{"compound": "Mn₃PtN", "space_group": "P4̄m2", "method": "MS-B86bl", "magnetic moment [μB per atom]": 0.00}
{"compound": "NbVCu₂Ge₄", "space_group": "P4mm", "method": "GGA-PBEsol", "lowest optical phonon at the zone centre (negative if imaginary) [cm⁻¹]": 104.3}
{"compound": "HfTi₂SiC₄", "space_group": "P3m1", "method": "GGA-PBEsol", "hole mass (harmonic mean over directions) [m_e]": 1.040, "shear modulus (Hill average) [GPa]": 56.31, "Young's modulus (Hill average) [GPa]": 152.3, "elastic constant C11 [GPa]": 273.0, "elastic constant C12 [GPa]": 134.1}
{"compound": "Pb₂Cd₂SSe₃", "space_group": "R3m", "method": "TASK", "electron effective mass [electron masses]": 0.21}
{"compound": "Sc₃PtGa₂Al₃", "space_group": "P6̄2m", "method": "WC", "calculated band gap [eV]": 0.00}
{"compound": "CsSnS₃", "space_group": "P1̄", "observed": "band gap 2.44 eV (triclinic)", "method": "HSE", "calculated band gap [eV]": 2.80}
{"compound": "Al₂HfO₅", "space_group": "Cmcm", "method": "r²SCAN", "density [g/cm³]": 5.874, "mean distance to the nearest neighbour [Å]": 1.878, "lattice constant a [Å]": 3.634, "lattice constant b [Å]": 9.515, "lattice constant c [Å]": 10.22, "mean distance from Hf to its 6 nearest neighbours [Å]": 2.080}
{"compound": "Mg₂CdO₃", "space_group": "P3̄m1", "system": "(101̄0) in-plane biaxial strain of -0.8%", "method": "GLLB-SC", "calculated band gap [eV]": 4.15}
{"compound": "Li2MgGeTe4", "space_group": "I-4", "system": "+2% biaxial strain in the (001) plane, other dimensions held", "method": "r²SCAN", "remark": "without LO-TO splitting", "highest zone-center phonon [cm⁻¹]": 303}
{"compound": "Cu2ZnSnS4", "space_group": "I-4", "system": "-4.5% uniaxial strain along [001]", "method": "vdW-DF2", "energy relative to the unstrained cell [meV/atom]": 5.909, "uniaxial stress, positive in tension [GPa]": -1.773}
{"compound": "rock salt AlN", "system": "(110) in-plane biaxial strain of -3%", "observed": "AlN (phase not stated): band gap 6.0 eV (gate dielectric)", "method": "HSE", "calculated band gap [eV]": 5.49}
{"compound": "HfAuIn", "space_group": "F4̄3m", "method": "r²SCAN", "volume [Å³ per atom]": 22.2}
{"compound": "Rb₂Li₂SnO₄", "space_group": "C2/m", "method": "PBEsol+D3(BJ)", "volume [Å³ per atom]": 13.1}
{"compound": "CsWBr₆", "space_group": "R3̄m", "system": "(0001) in-plane biaxial strain of +3%", "method": "GGA-PBEsol", "volume [Å³ per atom]": 34.7}
{"compound": "Li2Al2Se3Te", "space_group": "C2", "method": "GGA-PBEsol", "hole mass (harmonic mean over directions) [m_e]": 0.527, "shear modulus (Hill average) [GPa]": 15.81, "Young's modulus (Hill average) [GPa]": 41.42, "Poisson's ratio (Hill average)": 0.310, "longitudinal speed of sound in a polycrystal [km/s]": 3.951}
{"compound": "InP", "space_group": "P4₂/mnm", "observed": "InP (F-43m): volume 25.41 Å³/atom (diffraction)", "method": "GFN1-xTB (tight binding)", "volume [Å³ per atom]": 28.3}
{"compound": "SnZr₃", "space_group": "I4/mmm", "method": "r²SCAN", "remark": "without LO-TO splitting", "highest zone-center phonon [cm⁻¹]": 202}
{"compound": "V3Ni2", "space_group": "I4/mmm", "system": "+1% uniaxial strain along [001]", "method": "PET-OMat-S (machine-learned potential)", "remark": "without LO-TO splitting", "highest zone-center phonon [cm⁻¹]": 291}
{"compound": "CdSnSiO5", "space_group": "C2/c", "system": "at 8 GPa", "method": "HSE", "volume [Å³ per atom]": 11.5}
{"compound": "Co₄MnNi₃B₄", "space_group": "Amm2", "method": "r²SCAN", "calculated band gap [eV]": 0.00}
{"compound": "GeSiO₄", "space_group": "Cmmm", "method": "HSE", "remark": "doubtful: it includes the strain energy of another functional's geometry", "formation energy [eV per atom]": -2.25}
{"compound": "NbMn4Al", "space_group": "F-43m", "method": "MACE-MPA-0 (machine-learned potential)", "formation energy [eV per atom]": -0.27}
{"compound": "Pt₂Ni₄AlGe₅", "space_group": "I4/mmm", "method": "GGA-PBEsol", "bulk modulus [GPa]": 158}
{"compound": "Ti2WNi", "space_group": "Fm-3m", "system": "+1.5% uniaxial strain along [001]", "method": "EAM (force field)", "volume [Å³ per atom]": 15.8}
{"compound": "MgLaCu₂Ge₂", "space_group": "P3̄m1", "method": "r²SCAN", "formation energy [eV per atom]": -0.53}
{"compound": "Sb₂AlP₂As", "space_group": "P3̄m1", "method": "GGA-PBEsol", "shear modulus (Hill average) [GPa]": 40.86, "Young's modulus (Hill average) [GPa]": 106.0, "elastic constant C11 [GPa]": 135.2, "elastic constant C12 [GPa]": 54.40, "elastic constant C13 [GPa]": 68.82, "elastic constant C33 [GPa]": 129.3}
{"compound": "eta-AuSn4", "space_group": "Ccce", "method": "r²SCAN", "density of states within about 0.4 eV of the Fermi level [states/eV per atom]": 0.404}
{"compound": "YPtGe", "space_group": "P6₃mc", "method": "r²SCAN", "remark": "doubtful", "calculated band gap [eV]": 0.00}
{"compound": "In₂Al₂N₃As", "space_group": "Cm", "method": "HISS+SOC", "volume [Å³ per atom]": 15.2}
{"compound": "rock salt TiC", "method": "WC", "density of states within about 0.2 eV of the Fermi level [states/eV per atom]": 0.149}
{"compound": "NaLi₂BiBr₆", "space_group": "R3̄", "method": "r²SCAN", "remark": "without LO-TO splitting", "highest zone-center phonon [cm⁻¹]": 251}
{"compound": "MoAl", "space_group": "Cmcm", "method": "HISS", "density of states within about 0.2 eV of the Fermi level [states/eV per atom]": 0.572, "mean Fermi velocity [10⁵ m/s]": 4.461}